C8H11N5 (P-1): calculated and measured properties

Volume: calculated: r2SCAN+rVV10 9.04 Å³/atom | lab: 9.57 Å³/atom (173 K, diffraction)